First-principles data

Hf₅Ca₃C₅O₃ [P4/nmm, No. 129] by r²SCAN → volume 12.9 Å³/atom
Mn-Co-Sn compound Mn₂CoSn₃ [Cmmm, No. 65] by r²SCAN → volume 19.3 Å³/atom
titanium silicide Ti₃Si [P4₂/n, No. 86] by r²SCAN → volume 16.4 Å³/atom
K2PtTe3 [C2/m] by r2SCAN+rVV10 → volume 32.1 Å³/atom
Hg3Te2Cl2 [I213] by r2SCAN+rVV10 → volume 28.8 Å³/atom; vs experiment: volume 29.01 Å³/atom (diffraction)
Hf2ZrNbWC5 [R3m] by r²SCAN → volume 11.8 Å³/atom
Sr5Pt9P7 [P-6] by r2SCAN+rVV10 → volume 18.4 Å³/atom
Al₄Cd₂V₈Ti₂C₅ [P-3m1, No. 164] by r²SCAN → volume 12.8 Å³/atom
Ti5TcO12 [P-421m] by r²SCAN → volume 10.5 Å³/atom
In23SnGeBi23 [Pm] by r2SCAN+rVV10 → volume 30.3 Å³/atom
Mg4S5Cl6 [P-1] by r²SCAN → volume 27.0 Å³/atom
indium gallium arsenide In₄GaAs₅ [P2₁, No. 4] by HSE → volume 27.2 Å³/atom
lithium molybdate [I-42d, No. 122] by r2SCAN+U → volume 12.4 Å³/atom; vs experiment: Li2MoO4 (R-3): volume 13.49 Å³/atom (150 K, diffraction)
Li2TbYTe4 [P2/m] by r2SCAN+rVV10 → volume 28.5 Å³/atom
lead metavanadate [Pbcn, No. 60] by r²SCAN → volume 12.5 Å³/atom
lithium niobium oxide LiNb₈O₉ [Pmmm, No. 47] by r²SCAN → volume 12.3 Å³/atom
ThMg₁₆Si₇O₃₂ [I-42m, No. 121] by r2SCAN0 → volume 9.6 Å³/atom
Cd2Zn2PSe2Br [Pc] by r2SCAN+rVV10 → volume 25.5 Å³/atom
Y₂O₄ [C2/m, No. 12] by r2SCAN+rVV10 → volume 13.4 Å³/atom; vs experiment: Y2O4 (P21/c): volume 17.16 Å³/atom (diffraction)
Bi₇K₃O₉Se₃ [P6₃, No. 173] by r²SCAN → volume 27.1 Å³/atom
calcium indate [Fd-3m, No. 227] by r²SCAN → volume 14.3 Å³/atom
Ag₁₅Cu₈CdP₈O₃₂ [P1, No. 1] by r²SCAN → volume 12.8 Å³/atom
B2 rubidium iodide by r2SCAN+rVV10 → volume 41.7 Å³/atom; vs experiment: RbI (Fm-3m): volume 49.47 Å³/atom (diffraction)
Nb₂SiTe₄ [P2₁/c, No. 14] by r²SCAN → volume 27.5 Å³/atom
molybdenum copper zinc germanide Mo₂CuZn₂Ge [C2/m, No. 12] by r²SCAN → volume 13.6 Å³/atom
NbHf₄C₄N [Imm2, No. 44] by r²SCAN → volume 12.1 Å³/atom
Al₇GaLa₇TlO₂₄ [R3, No. 146] by r2SCANh → volume 10.9 Å³/atom
layered hexagonal MoMgN₂ by HSE → volume 9.5 Å³/atom; vs experiment: volume 9.68 Å³/atom (298 K, diffraction)
titanium(III) oxide [Immm, No. 71] by r²SCAN → volume 10.5 Å³/atom; vs experiment: Ti2O3 (R-3c): volume 10.53 Å³/atom (diffraction)
thorium zirconium arsenide ThZrAs₂ [R-3m, No. 166] by r²SCAN → volume 23.6 Å³/atom
Cr₁₈Si₅O₃₃(CH₃)₅(BO₃) [P3, No. 143] by r2SCAN+U+rVV10 → volume 10.5 Å³/atom
Zr₁₅Hf₄ScLiO₃₉ [P1, No. 1] by r²SCAN → volume 11.8 Å³/atom